{"formula": "Sr3InP3", "sg": "Pnma, #62", "xc": "r²SCAN", "crystallographic density Dx [g cm⁻³]": 4.01, "atomisation energy per atom [eV/atom]": 3.72, "lab value": "density = 4.06 g/cm³ (orthorhombic, X-ray density)"}
{"formula": "CaNdNi2", "sg": "R3m, #160", "xc": "a learned potential, on slabs that it relaxed and DFT didn't", "area-weighted surface energy of the Wulff shape (MLIP-relaxed slabs, no DFT relaxation) [J/m2]": 0.79, "relative area of the predominant {hkl} family on the equilibrium crystal shape (ECS), from MLIP-optimized slabs without DFT reoptimization [%]": 48, "flatness of the equilibrium crystal shape from slabs relaxed with a machine-learning potential rather than DFT": 2.33, "elongation of the equilibrium crystal shape from slabs relaxed with a machine-learned potential rather than DFT": 1, "sphericity Ψ of the Wulff construction from slabs optimized with a machine-learned interatomic potential and not with DFT": 0.84}
{"formula": "MgRu2Sn", "sg": "Fm-3m", "xc": "r²SCAN", "remark": "the magnetic order is undecided", "magnetic moment per atom [μ_B/atom]": 0.1}
{"formula": "Te2SO7", "sg": "Pmn2_1, #31", "xc": "r²SCAN+D4", "heat of formation [eV/atom]": -1.3}
{"formula": "TlCdCl3", "sg": "Pnma, #62", "xc": "r²SCAN+rVV10", "heat of formation [eV/atom]": -1.4}
{"formula": "GaSb with Mg impurities at 10^18.95 cm⁻³, grown at 600 °C under conditions corresponding to 0.5 on a scale from anion-poor (0) to anion-rich (1)", "xc": "Our DFT code (r²SCAN)", "remark": "an upper limit", "log₁₀(compensating charge density/cm⁻³)": 12}
{"formula": "La2CuNbO6", "sg": "P2_1/c, #14", "xc": "r²SCAN", "heat of formation [eV/atom]": -3.0}
{"formula": "RbTl2F3", "sg": "C2/c", "case": "(150) surface", "xc": "r²SCAN+rVV10", "remark": "perhaps lowered by a distortion", "surface energy [J/m2]": 0.2}
{"formula": "RbCaAs", "sg": "P4/nmm, #129", "xc": "r²SCAN+rVV10", "heat of formation [eV/atom]": -1.0}
{"formula": "MgGa2Se4", "sg": "P-3m1", "case": "(0001) surface", "xc": "r²SCAN+rVV10", "electron affinity χ from a semilocal functional [eV]": 4.42, "ionisation potential from a semi-local functional [eV]": 5.32}
{"formula": "Zr12P13Se11(011) slab", "sg": "Pmm2, #25", "xc": "r²SCAN+rVV10", "surface energy [J/m2]": 0.9}
{"formula": "sapphire (Al2O3)", "xc": "r²SCAN+rVV10", "atomic volume [Å³ per atom]": 8, "lab value": "volume = 8.47 Å³/atom (diffraction)"}
{"formula": "Y2BiO2(001) slab", "sg": "I4/mmm, #139", "xc": "r²SCAN+rVV10", "vacuum work function [eV]": 5.4}
{"formula": "AcGaSi", "sg": "I4_1md, #109", "xc": "r²SCAN", "E_hull (compound itself excluded from the hull) [meV atom⁻¹]": -28, "N(EF) [per eV per atom]": 0.28}
{"formula": "RbNaBa2F6", "sg": "P2_1/c, #14", "xc": "r²SCAN", "atomic volume [Å³ per atom]": 19}
{"formula": "⅔ F + ⅓ P on Si(111)", "xc": "VASP (PBE)", "remark": "counted from the hydrogen-terminated face", "additional surface stress [N/m]": 1.80}